Cd3ZnS4 in P-4m2, In replacing Cd (site 2 of 2), 1 in 12 by r2SCAN+D3(BJ)+SOC => computed largest spacing between adjacent energy levels near the Fermi level 1.533 eV, computed E_gap (HOMO-LUMO) 0.000 eV
chalcopyrite CuBS2 by TASK => computed largest spacing between adjacent energy levels near the Fermi level 2.302 eV, computed E_gap (HOMO-LUMO) 2.302 eV; vs measured: band gap = 3.61 eV (powder, UV-Vis diffuse reflectance)
Au8CuIn2 in Immm, neutral In-on-Au antisite (12-fold site), 33-atom cell by r2SCAN+SOC => DOS within ~0.4 eV of E_F 0.314 states/eV per atom
VSn2Pt2Se10 in P-3m1 by PBEsol+DMFT => largest screened d-shell local moment in the paramagnetic phase 1.630 Bohr magnetons, instantaneous d-shell moment (maximum over sites) 2.241 Bohr magnetons
CdHgS2 in P3m1, Bi substituting for S (next to 4 Cd), 1 in 16 by TM (remark: doubtful: it includes the strain energy of another functional's geometry) => substitution energy 2.89 eV
SrPtWO6 in P312, (11-20) surface, 5.2 Å film by SCAN+rVV10 (remark: doubtful: a missing or small moment may come from starting with too little spin, or none) => electron affinity 5.70 eV
Au2Cu3 in Immm, (1 1 0) surface, 8.6 Å film by DFT (r2SCAN) => mean nearest-neighbor separation 2.539 Å, slab thickness between the outermost nuclei 6.590 Å, minimum nearest-neighbour distance 2.482 Å
orthorhombic perovskite YScO3, Fe replacing Sc, 25% Fe by hybrid DFT (HSE06) => length of lattice vector a 5.666 Å, cell length b 7.855 Å, c-axis lattice parameter 5.375 Å, average bond length at the dopant site (6 nearest neighbors) 2.039 Å, lattice volume change on a per-atom basis -1.924 %
Pt2Al in I4/mmm by DFT (LDA) => DOS within ~0.4 eV of E_F 0.362 states/eV per atom
TiVAl2 in P4/mmm by DFT (LDA) (remark: doubtful: it includes the strain energy of another functional's geometry) => E_form -0.30 eV/atom
Ti4Pd4Zn in I4/mmm, (001) surface, 7.6 Å film by hybrid DFT (HSE06) => computed energy gap 0.00 eV
TaRuCo2 in I4/mmm, (100) surface, 3.7 Å film by DFT (r2SCAN) (remark: doubtful) => E_surf 2.61 J/m²
Nb4WMo5 in P4/mmm, (1 1 0) surface, 6.8 Å film by DFT (LDA) => DOS within ~0.2 eV of E_F 1.220 states/eV per atom
LaIr2Ga2 in I4/mmm, neutral La-on-Ga antisite, 25-atom cell, from the pure elements by MACE-MPA-0 (machine-learned potential) => formation energy E_f 1.77 eV
La2IrAgZn in P-1 by BEEF-vdW => DOS within ~0.4 eV of E_F 0.711 states/eV per atom
TiHf2NbO8 in P1, neutral O vacancy (site 3 of 4), 36-atom cell, from the pure elements by DFT (r2SCAN) (remark: doubtful: it includes the strain energy of another functional's geometry) => formation energy E_f 5.94 eV